Compound; Space group; Case; Theory; Remark; Result; measured
TiWO5; Pmc21, no. 26; -; PET-OMat-S (machine-learned potential); -; cell volume per atom 16.8 Å^3/atom; -
SiO2; C2/c, no. 15; -0.8% (010) biaxial strain; DFT (PBE); -; "a 8.880 angstrom; lattice parameter b 4.984 angstrom; cell length c 8.906 angstrom; D_calc 2.185 g/cm3; mean nearest-neighbour distance 1.630 angstrom; shortest O nearest-neighbour distance 1.623 angstrom"; unstrained SiO2 (hexagonal): density 2650 kg/m³ (298 K)
cubic PbZrO3; Pm-3m; -; DFT (PBEsol); -; "lowest zone-centre optic mode frequency (negative when imaginary) -133.4 cm-1; direction-averaged optical dielectric constant 6.954"; PbZrO3 (Pbam): electronic permittivity 4.8
Ti4C3N; Pm-3m, no. 221; uniaxial [001] strain of -1.5%; DFT (PBE); -; electronic density of states near the Fermi level (within about 0.2 eV) 0.218 states/eV per atom; -
Ti2MoIrSi4; Pm, no. 6; -1.5% (001) biaxial strain; DFT (PBE); -; "strain energy Es 4.433 meV per atom; mean in-plane stress σ∥ (positive = tensile) -3.356 GPa"; -
PbSiAsSb; R3m, no. 160; -; rev-vdW-DF2; -; E_form 0.17 eV atom⁻¹; -
RuPtNi6; Pmm2, no. 25; -; PET-OMat-S (machine-learned potential); without LO-TO splitting; highest phonon wavenumber at q = 0 (without LO–TO splitting) 261 cm-1; -
gamma′-Pt3Al; -; -0.8% (001) biaxial strain; DFT (PBEsol); -; cell volume per atom 14.5 Å^3/atom; -
Sr2ZrSnO6; I4/m; -; HSE06@PBE; -; computed VBM–CBM gap 5.70 eV; -
MgAl2; Fd-3m; +0.75% biaxial strain in the (001) plane; MACE-MPA-0 (machine-learned potential); -; "strain energy Es 0.489 meV per atom; mean in-plane stress σ∥ (positive = tensile) 0.553 GPa"; -
SnO; -; 2D sheet; r2SCAN meta-GGA; -; EA 2.31 eV; -
wurtzite GaN; P63mc, no. 186; uniaxial [0001] strain of -0.5%; HSE06@PBE; -; computed VBM–CBM gap 3.25 eV; unstrained GaN (wurtzite, P63mc): band gap 3.4 eV (optical)
AuCuSn8; C222; -1% biaxial strain in the (001) plane; DFT (PBE); -; "a 6.580 angstrom; lattice parameter b 11.59 angstrom; cell length c 6.582 angstrom; D_calc 8.008 g/cm3; mean nearest-neighbour distance 2.811 angstrom; shortest Au nearest-neighbour distance 2.902 angstrom"; -
3R-MoSSe; R3m; at 2 GPa; PBE+D3(BJ); -; "a 3.198 angstrom; cell length c 17.94 angstrom; D_calc 6.489 g/cm3; mean nearest-neighbour distance 2.436 angstrom; shortest Se nearest-neighbour distance 2.517 angstrom; longest Se–X distance (X = first-shell neighbor) 2.517 angstrom"; -
hexagonal diamond Si; P63/mmc, no. 194; uniaxial [0001] strain of +0.8%; DFT-LDA; without LO-TO splitting; highest phonon wavenumber at q = 0 (without LO–TO splitting) 507 cm-1; unstrained Si (4-layer polytype, P63/mmc): highest zone-centre phonon 516 cm⁻¹ (powder, Raman at room temperature)
In4Ga3AlN8; P-4, no. 81; +3% biaxial (001) strain at constant perpendicular cell length; MACE-MPA-0 (machine-learned potential); -; "strain energy Es 20.87 meV per atom; mean in-plane stress σ∥ (positive = tensile) 7.784 GPa"; -